{"formula": "PSCl2F", "sg": "Pnma", "xc": "r²SCAN+rVV10", "D_calc [g cm⁻³]": 2.06, "cohesion energy [eV per atom]": 3.23}
{"formula": "MgO", "sg": "Fm-3m", "xc": "HSE06's form", "fraction of exact exchange satisfying Koopmans' condition [%]": 47.5}
{"formula": "PdKF3", "sg": "R-3c", "xc": "r²SCAN", "net spin moment [μB per atom]": 0.00}
{"formula": "zincblende GaP", "sg": "F-43m", "case": "thickness: 1500, lifetime: 10", "xc": "a simulation of the tandem cell", "FF_top [%]": 88}
{"formula": "LiFePO4", "sg": "Pnma", "expt.": "formation enthalpy -1616 kJ/mol (triphylite, 298 K)", "xc": "r²SCAN", "formation energy [eV per atom]": -2.22}
{"formula": "BiNa2Rb", "sg": "Fm-3m", "xc": "r²SCAN+rVV10", "formation energy [eV per atom]": -0.51}
{"formula": "β-Ga2O3", "sg": "C2/m", "case": "density: 18, kelvin: 300, masses: electron 0.26 hole 7.56", "xc": "the equilibrium of free and self-trapped holes", "E_F − E_V at 300 K [eV]": 1.07, "fraction of dopant charge compensated by intrinsic defects [%]": 99}
{"formula": "GaIn2P3", "sg": "Imm2", "case": "gap: 1.545, wavelength: 589", "xc": "r²SCAN", "α at λ = 589 nm [per μm]": 3.74, "calculated Kane parameter E_p for the transition across the lowest direct bandgap [eV]": 4.24}
{"formula": "Eu2H2O", "sg": "P-3m1", "xc": "r²SCAN", "formation energy [eV per atom]": -1.58}
{"formula": "ordered Ga0.25Al0.75N", "sg": "I-42m", "case": "density: 18, kelvin: 300, masses: electron 0.8 hole 5.01", "xc": "py-sc-fermi", "log₁₀(n_e/cm⁻³) at 300 K": 16.4}
{"formula": "BiPb3", "sg": "Pm-3m", "case": "mu star: 0.09", "expt.": "Pb0.75Bi0.25 (alloy, amorphous): superconducting temperature 6.9 K (film)", "xc": "anisotropic Eliashberg theory in PBEsol", "anisotropic Eliashberg T_c [K]": 7.8}
{"formula": "beta-Sn", "sg": "I4_1/amd", "case": "mu star: 0.09", "xc": "linear response in PBEsol with spin-orbit coupling", "electron-phonon coupling λ with spin-orbit coupling": 0.76}
{"formula": "cubic perovskite NbSrO3", "expt.": "NbSrO3 (Pnma): volume 13.07 Å³/atom (diffraction)", "xc": "r²SCAN", "atomic volume [Å^3/atom]": 13.2}
{"formula": "POF3", "sg": "P-3m1", "xc": "r²SCAN+rVV10", "solid's zero-point energy above the free molecule's [kJ/mol]": 3.2, "entropy of sublimation at 150 K and 1 bar [J/(K mol)]": 177}
{"formula": "RbNbO3", "sg": "R3m", "xc": "r²SCAN", "net spin moment [μB per atom]": 0.00}
{"formula": "rhombohedral MnNiLa2O6", "sg": "R-3", "expt.": "MnNiLa2O6 (cation-ordered double perovskite, P21/c): saturation moment per atom 0.45 μB (powder, 5 K, magnetometry); MnNiLa2O6 (double perovskite): ordered moment 3 μB (ceramic, for Mn, neutron diffraction)", "xc": "r²SCAN", "site magnetic moment (max.) [μB]": 2.63, "volume magnetization μ_0M [T]": 0.50, "energy of the lowest non-ferromagnetic order relative to the ferromagnetic state [meV per magnetic atom]": 28}
{"formula": "KMoO3", "sg": "Pm-3m", "xc": "r²SCAN", "D_calc [g cm⁻³]": 5.06, "energy relative to competing phases [meV per atom]": -1, "cohesion energy [eV per atom]": 5.23, "density of states at the Fermi energy [per eV per atom]": 0.21}
{"formula": "BiPb", "sg": "P-6m2", "xc": "r²SCAN", "atomic volume [Å^3/atom]": 31.3}
{"formula": "wurtzite AlN", "sg": "P6_3mc", "case": "start: r²SCAN", "expt.": "band gap 6.2 eV (adamantine, 300 K)", "xc": "G0W0 from r²SCAN", "smallest direct quasiparticle gap from G0W0 on top of r2SCAN [eV]": 6.37, "energy difference between the lowest direct and fundamental quasiparticle gaps (G₀W₀, r²SCAN starting point) [eV]": 0.00}
{"formula": "LiGaSiO4", "sg": "Imma", "xc": "r²SCAN", "D_calc [g cm⁻³]": 4.54, "cohesion energy [eV per atom]": 5.42}
{"formula": "KNa2Bi", "sg": "Fm-3m", "case": "inversion: 0.34, field: 1.5", "xc": "Kwant", "J_tunnel [kA/cm²]": 6686.3}
{"formula": "MnLiPO4", "sg": "Pnma", "case": "cutoff: 4.4, rate: 1, voltage: 4.36, barrier: 0.35", "xc": "PyBaMM", "simulated discharge specific energy (cathode mass basis) [Wh/kg]": 603, "specific discharge capacity of the cathode in the simulated cell [mAh/g]": 139, "V_avg on discharge (simulated cell) [V]": 4.33}
{"formula": "tetragonal TiBaO3", "case": "kelvin: 425", "xc": "dynamics in feram", "ferroelectric Curie temperature T_C from feram molecular dynamics [K]": 171}
{"formula": "cubic ZnSe", "expt.": "density 5.26 g/cm³ (cubic), cohesive energy 125 kcal/mol", "xc": "r²SCAN", "D_calc [g cm⁻³]": 5.27, "energy relative to competing phases [meV per atom]": -527, "cohesion energy [eV per atom]": 2.85}